Simulation summary

Task: estimate the r2SCAN result for AlOsO₄ (space group P-42₁m).
Answer: bulk modulus B 249 GPa

Task: estimate the HSE06 result for Be4P2S (space group I-4m2).
Answer: calculated lowest direct bandgap 2.23 eV

Task: estimate the r2SCAN+rVV10 result for YInHfTe₅ (space group P2₁/m).
Answer: calculated lowest direct bandgap 0.92 eV

Task: estimate the r2SCAN+U result for Ni(BF₄)F₂ (space group P-1).
Answer: cell volume per atom 13.1 A^3/atom

Task: estimate the PBEsol+DMFT at 600 K with a fixed double counting, paramagnetic result for NbC6 (space group R-3m) (double counting: fixed, bands: pbesol, kelvin: 600).
Answer: charge gap of the paramagnetic DMFT solution 0.0 eV, DFT+DMFT mass enhancement factor 2.30, DMFT electronic specific heat coefficient per formula unit 18.5 mJ/(mol K²), maximum persistent local moment μ_loc (one Cartesian component, paramagnetic DMFT) 0.70 μ_B and largest equal-time local moment along one axis in DMFT 1.76 μ_B

Task: estimate the r2SCAN result for Zr₃O (space group Cmmm).
Answer: cell volume per atom 17.8 A^3/atom
Measurements on Zr3O (R-3c) find a volume of 17.83 Å³/atom (diffraction).

Q: What does r2SCAN give for MnRhSi (space group P-62m)?
A: The net magnetization is 1.33 μB per atom.

Q: What does r2SCAN+DMFT at 600 K with a fixed double counting, paramagnetic give for Mn₃GaSiTe₆ (space group P31c) (double counting: fixed, bands: r2scan, kelvin: 600)?
A: The charge gap of the paramagnetic DMFT solution is 0.0 eV, the maximum persistent local moment μ_loc (one Cartesian component, paramagnetic DMFT) is 4.32 μ_B and the largest equal-time local moment along one axis in DMFT is 4.38 μ_B.

Q: What does HSE06 give for Ba₃Hf₂O₇ (space group I4/mmm)?
A: The calculated VBM–CBM gap is 5.19 eV.

Q: What does r2SCAN give for the (001) surface plane of MoCo (space group Cmme)?
A: The surface energy σ is 2.37 J m-2.

Q: What does r2SCAN+rVV10 give for HfInPo (space group P4/nmm)?
A: The enthalpy of formation is -0.34 eV atom⁻¹.

Task: estimate the r2SCAN result for full-Heusler Co₂CrSi.
Answer: cell volume per atom 10.9 A^3/atom

Q: What does r2SCAN give for Nb₄B (space group Cmcm)?
A: The cell volume per atom is 15.4 A^3/atom.

Task: estimate the r2SCAN+U result for BaCoPtO₄ (space group P-1).
Answer: enthalpy of formation -1.61 eV atom⁻¹

Q: What does r2SCAN+U give for FeRhO3 (space group R3c)?
A: The calculated lowest direct bandgap is 1.61 eV.

Q: What does r2SCAN give for the (0001) surface plane of kagome FeSn?
A: The surface energy σ is 1.02 J m-2.

Q: What does r2SCAN+U give for Na4Fe3AlO8 (space group P1)?
A: The cell volume per atom is 13.3 A^3/atom.

Task: estimate the the learned potential PET-MAD, at its own relaxed structure and not DFT's result for La2MgSiN4 (space group I-4).
Answer: V0 (MLIP-relaxed structure) 14.16 A^3/atom, formation energy from a machine learning potential at its own optimized geometries -1.267 eV atom⁻¹ and MLIP energy above competing phases (MLIP-relaxed structures) 222 meV atom⁻¹

Task: estimate the r2SCAN result for the (21-30) surface plane of HfNbMn₃Fe (space group P6₃mc).
Answer: surface energy σ 2.40 J m-2

Q: What does r2SCAN give for Co₂N (space group Cmmm)?
A: The bulk modulus B is 203 GPa.

Q: What does r2SCAN+U+rVV10 give for Mn₃Si₂O₉ (space group Cm)?
A: The cell volume per atom is 11.3 A^3/atom.

Q: What does r2SCAN+U give for ZnNi₂ZrO₅ (space group P2₁/c)?
A: The cell volume per atom is 10.7 A^3/atom.

Task: estimate the r2SCAN+U result for Fe₃Ta₂Mo₂O₁₂ (space group P1).
Answer: bulk modulus B 149 GPa

Task: estimate the r2SCAN result for Th₂TiWN₆ (space group Fm-3m).
Answer: bulk modulus B 259 GPa

Q: What does r2SCAN+DMFT at 600 K with a fixed double counting, paramagnetic give for La₄NiTi₂N₇ (space group Immm)?
A: The charge gap of the paramagnetic DMFT solution is 0.0 eV, the DFT+DMFT mass enhancement factor is 1.15, the DMFT electronic specific heat coefficient per formula unit is 7.0 mJ/(mol K²), the largest equal-time local moment along one axis in DMFT is 1.05 μ_B and the maximum persistent local moment μ_loc (one Cartesian component, paramagnetic DMFT) is 0.14 μ_B.

Q: What does HSE06 give for C₂OF₆ (space group C2)?
A: The calculated VBM–CBM gap is 10.90 eV.

Task: estimate the r2SCAN result for Tc3CN (space group P63mc).
Answer: theoretical density 9.99 g/cm^3, formation energy ΔEcp relative to the most competing phases 106 meV atom⁻¹, E_coh per atom 6.29 eV atom⁻¹ and N(EF) 0.45 per eV per atom

Task: estimate the r2SCAN result for CuSi3 (space group Cmcm).
Answer: cell volume per atom 17.4 A^3/atom

Task: estimate the r2SCAN result for ZnMoN₂ (space group R3m).
Answer: theoretical density 8.01 g/cm^3, formation energy ΔEcp relative to the most competing phases 22 meV atom⁻¹ and E_coh per atom 4.59 eV atom⁻¹

Q: What does r2SCAN+rVV10 give for CuPdCl4 (space group P21/c)?
A: The cell volume per atom is 21.2 A^3/atom.

Q: What does r2SCAN give for β-Nb2C (space group P-31m)?
A: The net magnetization is 0.00 μB per atom.

Task: estimate the r2SCAN+rVV10 result for HfO(C₂O₄) (space group R-3m).
Answer: cell volume per atom 16.1 A^3/atom